Simulation summary

Within rev-vdW-DF2, ZnSiO3 (zinc metasilicate) (R3m, no. 160) is found to have a V/N of 10.6 Å³/atom. Measurements on ZnSiO3 (C2/c) find a volume of 11.05 Å³/atom (diffraction).
Within r2SCAN+rVV10, InTe (indium monotelluride) (P63/mmc, no. 194) ([11-20] axis strained uniaxially by +0.75%) is found to have a V/N of 36.1 Å³/atom. In experiments on unstrained InTe (Fm-3m), the volume is 29.22 Å³/atom (diffraction).
Within DFT-r2SCAN, AlRu5Ta2Ti2 (Amm2, no. 38) ([001] axis strained uniaxially by +2%) is found to have a V/N of 14.9 Å³/atom.
Within DFT (LDA), Ru2AsSi (Fm-3m, no. 225) is found to have a V/N of 13.0 Å³/atom.
Within DFT (LDA), Ni (Fm-3m) is found to have a V/N of 10.0 Å³/atom. In the lab, it shows a volume of 10.94 Å³/atom (293 K, diffraction).
ThMoB4 (Cmmm) was studied in DFT-r2SCAN, where its V/N equals 11.4 Å³/atom. Measurements on it find a volume of 11.35 Å³/atom (diffraction).
GaIn4P5 (R3m, no. 160) was studied in DFT-PBEsol, where its V/N equals 24.3 Å³/atom.
CrSi2-type tantalum digermanide ([0001] axis strained uniaxially by +1.5%) was studied in DFT-PBEsol, where its V/N equals 16.0 Å³/atom. Experiment gives unstrained TaGe2 (P6222) a volume of 15.79 Å³/atom (diffraction).
Within DFT-PBEsol, SiGe (P21/m) (-1% biaxial strain in the (001) plane) is found to have a V/N of 21.0 Å³/atom.
AlGa4P3As2 (R3m) was studied in DFT-PBEsol, where its V/N equals 21.2 Å³/atom.
antifluorite sodium sulfide (Fm-3m, no. 225) ((001) in-plane biaxial strain of +0.8%) was studied in DFT-PBE, where its V/N equals 23.8 Å³/atom. When unstrained Na2S (Fm-3m) is measured, the volume is 23.39 Å³/atom (diffraction).
GeBiSbS4 (I-4m2, no. 119) was studied in DFT-PBE, where its V/N equals 24.4 Å³/atom.